PBE gives β-Sn (space group No. 141) an in-plane ρ0 × λ (⊥ c) of 7.841 10⁻¹⁶ Ω m² and a c-axis resistivity scaling figure of merit (ρ0λ) of 9.253 10⁻¹⁶ Ω m².
r2SCAN gives cubic MoZn3 (space group No. 221) an atomic volume of 14.0 A^3/atom.
PET-OMAD-S (machine-learned potential) predicts that Pt4Ge3Si3 (space group P-6m2) (+2% uniaxial strain along [11-20]) has an atomic volume of 16.7 A^3/atom.
LDA gives trigonal Ge2SbBiTe5 (space group No. 156) a calculated VBM–CBM gap of 0.36 eV.
vdW-DF-cx gives rhombohedral Cd2I3Cl (space group No. 166) a bulk modulus of 18 GPa.
PET-OMAD-S (machine-learned potential) gives tetragonal Sn2CGe (space group No. 115) an atomic volume of 21.5 A^3/atom.
revPBE gives monoclinic CoNiGeSi (space group No. 4) (under biaxial strain of +2% in the (001) plane, other dimensions fixed) a N(E) within ~0.2 eV of EF of 0.524 states/eV per atom.
optB88-vdW gives kesterite MgCu2SnS4 (+1.5% uniaxial strain parallel to [001]) a calculated lowest direct bandgap of 0.395 eV. Measurements on MgCu2SnS4 (I-4) find a band gap of 1.55 eV (film, optical absorption).
PBEsol gives Ti3Pt (space group Pm-3n) (remark: doubtful: it includes the strain energy of another functional's geometry) a formation enthalpy of -0.68 eV/atom.
PBE gives AuCu3-type ScIn3 (lattice fixed to that of YIn3) (remark: doubtful) a Fermi-surface average of vF of 5.923 10⁵ m/s.
PBEsol predicts that rhombohedral KCd4P3 (space group No. 166) ((0001) biaxial strain, ε = +1.5%) has a unit cell dimension a of 4.393 Å, a cell parameter along the c axis of 34.64 Å, a mass density of 5.004 g/cm3, an average nearest-neighbour interatomic distance of 2.684 Å, a shortest Cd–neighbor distance in the first coordination shell of 2.554 Å and a maximum distance from Cd to its first-shell neighbors of 2.746 Å. In the lab, unstrained KCd4P3 (R-3m) shows a = 4.353, c = 35.381 Å (200 K, diffraction).
PBE predicts that orthorhombic Au2Cu2In3Sn (space group No. 25) has a frequency of the lowest Γ-point optical mode (negative values denote imaginary frequencies) of 32.49 cm-1.
SevenNet-0 (machine-learned potential) gives tetragonal SrZrO3 (space group No. 99) a formation enthalpy of -3.23 eV/atom. When SrZrO3 (orthorhombic perovskite, Pnma) is measured, the formation enthalpy is -1768 kJ/mol (powder, 298.15 K, emf third-law analysis combined with binary oxide data).
LDA gives tetragonal CoAgCu2 (space group No. 123) an atomic volume of 12.0 A^3/atom.
r²SCAN+rVV10 predicts that trigonal PbWS2Te2 (space group No. 156) has a N(E) within ~0.2 eV of EF of 0.541 states/eV per atom.
revPBE+D3(BJ) gives a sheet of BiAsSe2Te (remark: doubtful) an ionization potential (IP) of 5.62 eV.
r2SCAN gives monoclinic Sn7Si (space group No. 8) a unit cell dimension a of 16.85 Å, a cell parameter along the b axis of 4.527 Å, a cell parameter along the c axis of 7.847 Å, a mass density of 5.380 g/cm3, an average nearest-neighbour interatomic distance of 2.728 Å and a conventional unit-cell parameter β of 117.6 °.
PBE+U predicts that triclinic BaV2P4O14 (space group No. 2) has a unit cell dimension a of 6.254 Å, a cell parameter along the b axis of 6.383 Å and a cell parameter along the c axis of 8.055 Å. In the lab, it shows a = 6.269, b = 7.864, c = 6.159 Å (on the paper's own axes).
MACE-MPA-0 (machine-learned potential) gives orthorhombic Mn3Co2NiPb6 (space group No. 65) a bulk modulus of 60 GPa.
PET-OMAD-S (machine-learned potential) predicts that orthorhombic InAlAsN (space group No. 25) ((001) biaxial strain, ε = +0.75%) (remark: doubtful: it relaxed to a cell whose proportions differ from the given one's by over 8%) has an E(ε) − E(0) of 0.696 meV atom⁻¹ and an avg. in-plane stress (+ = tension) of 0.813 GPa.
r2SCAN gives hexagonal MnTe (space group No. 194) ((11-20) biaxial strain, ε = +1%) a magnetization M of 0.00 μB/atom.
PBE gives beta-Sn3N4 (space group No. 176) a formation enthalpy of 0.44 eV/atom.
HSE06 predicts that matlockite-type CaHBr ((001) biaxial strain, ε = +1%) has a calculated lowest direct bandgap of 4.961 eV.
WC gives Mg2SSe (space group P4/mmm) a hole effective mass (harmonic mean over directions) of 0.409 m0.
MACE-MPA-0 (machine-learned potential) gives rock-salt ZnO (space group No. 225) a Voigt–Reuss–Hill shear modulus of 67.04 GPa, a Young's modulus (Voigt–Reuss–Hill average) of 179.2 GPa, an elastic modulus C11 of 241.7 GPa, an elastic modulus C12 of 153.1 GPa, an elastic modulus C44 of 88.49 GPa and a ν_VRH of 0.337. In experiments on ZnO (P63mc), the shear modulus is 45.6 GPa (polycrystal, 298 K), the Young's modulus is 120 GPa (303 K) and the Poisson's ratio is 0.348 (ceramic, 298 K, 1.8% porosity).
PBE+U predicts that orthorhombic Sc2Cr4O9 (space group No. 55) has a formation enthalpy of -2.66 eV/atom.
PBE predicts that BiPbO2 (space group P63/mmc) has a calculated VBM–CBM gap of 0.00 eV.
rVV10 gives hexagonal MoPBr (space group No. 187) a unit cell dimension a of 3.299 Å, a cell parameter along the c axis of 12.54 Å, a mass density of 5.812 g/cm3 and an average nearest-neighbour interatomic distance of 2.576 Å.
optB88-vdW predicts that orthorhombic CuAlSiO4 (space group No. 24) (at p = 3 GPa) (remark: doubtful) has a hole effective mass (harmonic mean over directions) of 5.715 m0.
PET-OMat-S (machine-learned potential) gives hexagonal LuW6Sn6 (space group No. 191) a bulk modulus of 152 GPa.
PBE predicts that trigonal Ga2AlP2As (space group No. 156) (lattice fixed to that of In2AlP2As) has a bulk modulus of 32 GPa.
PBEsol predicts that dhcp Pd has a mass density of 12.14 g/cm3, an average nearest-neighbour interatomic distance of 2.735 Å, a unit cell dimension a of 2.735 Å, a cell parameter along the c axis of 8.988 Å and an average of the 12 shortest interatomic distances from the Pd site of 2.741 Å. Measurements on Pd (cubic, Fm-3m) find a density of 11.97 g/cm³ (273.15 K).